Simulation summary

compound	symmetry	system	functional	atomic volume [Å³/atom]	experimental value
Mg4Ga2N	I41/amd	-	DFT (PBEsol)	16.1	-
HgAg2GeSe2Te2	#42	-	r2SCAN meta-GGA	29.4	-
Al2V3C2N3	#160	under biaxial strain of -3% in the (10-10) plane	r2SCAN meta-GGA	8.3	-
Cu2ZnSiS4	Pc	-	MACE-MPA-0 (machine-learned potential)	18.5	Cu2ZnSiS4 (Pmn21): volume = 18.26 Å³/atom (296 K, diffraction)
WSiO4	#47	ordering with Pmm2 symmetry, 50% of pairs unlike	DFT (PBEsol)	9.7	-
Ga2STe2	#44	under biaxial strain of -1.5% in the (100) plane	HSE06 hybrid DFT	28.6	-
Mn3VSe6	#148	-	DFT (PBEsol)	17.8	-
V3Zn2	I4/mmm	+1.5% uniaxial strain along [110]	DFT (PBEsol)	13.0	-
BaSCl	#12	-	HSE06 hybrid DFT	30.6	-
InF3	#167	under biaxial strain of +0.75% in the (0001) plane	PET-OMat-S (machine-learned potential)	16.4	unstrained InF3 (R-3c): volume = 15.19 Å³/atom (diffraction)
CClN	#44	-	HSE06+D3	23.0	CClN (Pmmn): volume = 21.63 Å³/atom (diffraction)
PtCuAl	Imma	at 10 GPa	PET-OMat-S (machine-learned potential)	13.0	-